{"formula": "L10 NiCo", "sg": "P4/mmm", "xc": "DFT-PBEsol", "volume [A^3/atom]": 10}
{"formula": "wurtzite InSb", "xc": "PET-OMat-S+D3(BJ) (machine-learned potential)", "volume [A^3/atom]": 35, "experiment": "InSb (F-43m): volume 33.85 Å³/atom (diffraction)"}
{"formula": "SnSiGe2", "sg": "P-4m2", "xc": "DFT-r2SCAN", "volume [A^3/atom]": 25}
{"formula": "Ge₃N₄", "sg": "I4̄3d", "xc": "SevenNet-0 (machine-learned potential)", "volume [A^3/atom]": 12}
{"formula": "InSc2AlO6", "sg": "Cm", "xc": "MACE-MPA-0 (machine-learned potential)", "volume [A^3/atom]": 13}
{"formula": "BiCa₁₂P₂Sb₃O₃", "sg": "Fmm2", "xc": "DFT-PBEsol", "volume [A^3/atom]": 24}
{"formula": "InSb3Se3Te3", "sg": "Pm", "xc": "PBE+D3(BJ)", "volume [A^3/atom]": 28}
{"formula": "AlGaScHf", "sg": "Imma", "xc": "MACE-MPA-0 (machine-learned potential)", "volume [A^3/atom]": 19}
{"formula": "Pb₃Al", "sg": "Pm3̄m", "xc": "LAK", "volume [A^3/atom]": 31}
{"formula": "RhRu₃", "sg": "Cmcm", "xc": "PET-OMAD-S (machine-learned potential)", "volume [A^3/atom]": 13}
{"formula": "GaAl₃N₂P₂", "sg": "Pm", "xc": "DFT-PBEsol", "volume [A^3/atom]": 15}
{"formula": "NiCoFe₂", "sg": "P4/mmm", "xc": "DFT-PBEsol", "volume [A^3/atom]": 11}
{"formula": "Ni₃CoHf₂Si₄", "sg": "C222", "xc": "DFT-PBEsol", "volume [A^3/atom]": 13}
{"formula": "Li3Sb", "sg": "Immm", "xc": "r2SCAN+SOC", "volume [A^3/atom]": 18, "experiment": "Li3Sb (Fm-3m): volume 17.64 Å³/atom (diffraction)"}
{"formula": "AgP2", "sg": "P21/c", "xc": "DFT-PBEsol", "volume [A^3/atom]": 18, "experiment": "volume 18.76 Å³/atom (diffraction)"}
{"formula": "InBiTe₃", "sg": "C2/m", "xc": "PBE+D3(BJ)", "volume [A^3/atom]": 32}